According to HSE06, rhombohedral Cr$_2$BiLaO$_6$ in R3 (at 5 GPa) has a computed smallest direct gap of 3.659 eV and a highest spin moment of any atom of 2.802 μB. At the SevenNet-0 (machine-learned potential) level, cubic ordered Ta$_3$Ge$_{0.5}$Si$_{0.5}$ in Pm-3 (-1% biaxial strain in the (110) plane) shows a strain energy per atom of 2.676 meV per atom and a ⟨σ$_∥$⟩ (tension positive) of -2.528 GPa. According to AM05, Cs2NaFeF6 in Fm-3m has a highest spin moment of any atom of 3.885 μB. At the PET-MAD-S 1.6 (machine-learned potential) level, monoclinic TaBiSe$_4$ in C2/c (remark: doubtful: it relaxed to a cell whose proportions differ from the given one's by over 8%) shows a polycrystalline shear modulus in the Voigt-Reuss-Hill approximation of 16.12 GPa, a polycrystalline Young's modulus (Hill) of 39.95 GPa, a total-energy difference E − E_Cmmm of -135.4 meV per atom, a ν (Hill average) of 0.239, a longitudinal wave speed c$_L$ in a polycrystal of 2.654 km/s and an isotropic aggregate V$_S$ of 1.554 km/s. At the LDA level, hexagonal MnCoP in P-62m shows a net magnetic moment μ of 0.9 μB per atom. When MnCoP (Pnma) is measured, the saturation moment per atom is 1.01 μB (powder, magnetization). At the r2SCAN level, CuPt-ordered GaAs$_{0.5}$Sb$_{0.5}$ in R3m (-1.5% biaxial strain in the (0001) plane) shows a cell length a of 4.115 Å, a cell parameter along the c axis of 20.62 Å, a crystal density of 5.535 g/cm3, an avg. NN distance r$_{NN}$ of 2.494 Å, a minimum first-shell coordination distance d$_{min}$ of Ga of 2.450 Å and a longest Ga–X distance (X = first-shell neighbor) of 2.653 Å. According to HSE06@PBE, CaSnO3 in R-3 (at 9 GPa) has a computed smallest direct gap of 5.369 eV. At the PBEsol level, Ag4OI2 in I4/mmm shows an enthalpy of formation of -0.2 eV per atom. At the PBEsol level, orthorhombic VLiK$_2$S$_4$ in Fddd (-1% biaxial strain in the (001) plane) shows a CBM effective mass of 1.58 m_e. At the SevenNet-0 (machine-learned potential) level, tetragonal Sr$_4$P$_2$O in I4/mmm (on the lattice of Sr4As2O) shows a bulk modulus K of 39 GPa. According to PBE, tetragonal TaZrCN in P4/mmm has a volume per atom of 12 Å³ per atom. At the PBEsol level, anti-ThCr2Si2-type Er2BiO2 in I4/mmm shows a net magnetic moment μ of 1.1 μB per atom. At the r2SCAN level, LaYFe2O6 in Pmc21 shows a highest spin moment of any atom of 4.000 μB. According to PBEsol, cubic FeSrBaH$_6$ in F-43m has a crystal density of 4.350 g/cm3, an avg. NN distance r$_{NN}$ of 1.852 Å, a cell length a of 7.594 Å and a mean Sr-site bond distance (CN = 12) of 2.700 Å. According to PBE, rhombohedral WGa$_3$Al$_3$O$_{12}$ in R3 (at 6 GPa) has a volume per atom of 10 Å³ per atom. At the HSE06 level, tetragonal Fe$_2$CdO$_4$ in I4$_1$/amd (+2% biaxial strain in the (001) plane) shows a highest spin moment of any atom of 4.213 μB. According to GLLB-SC, tetragonal SnTiSr$_2$O$_6$ in I4/m has a computed smallest direct gap of 5.341 eV. At the PBE level, monoclinic Sn$_2$Cu$_3$Ag$_3$ in Pm (+2% uniaxial strain along [001], other dimensions held) shows a DOS near E$_F$ (about ±0.2 eV) of 0.292 states/eV per atom and an axial stress under uniaxial loading (tensile positive) of 2.097 GPa. According to HSE06@PBE, rhombohedral GaZnPS in R3m (-0.5% biaxial strain in the (0001) plane) has a computed smallest direct gap of 2.790 eV. According to PBEsol, a 2D slab of InSbTe$_3$ (-1.5% biaxial strain in its plane) has a computed E$_g$ of 0.2 eV. According to PET-OMat-S (machine-learned potential), moganite (SiO2) in C2/c (+2% uniaxial strain along [001]) (remark: doubtful) has a strain energy per atom of 0.838 meV per atom and an axial stress under uniaxial loading (tensile positive) of 1.117 GPa. According to PBE+D3(BJ), trigonal Mo$_3$WS$_7$Se in P3m1 (-4.5% uniaxial strain along [1-100], other dimensions held) has a computed E$_g$ of 0.7 eV. At the LDA level, hexagonal Sn in P6$_3$/mmc shows a total DOS at the Fermi energy of 0.033 states/eV per atom. At the PBE+D3(BJ) level, trigonal Ga$_3$InSe$_3$S in P3m1 (+1.5% biaxial strain in the (0001) plane) shows a volume per atom of 25 Å³ per atom.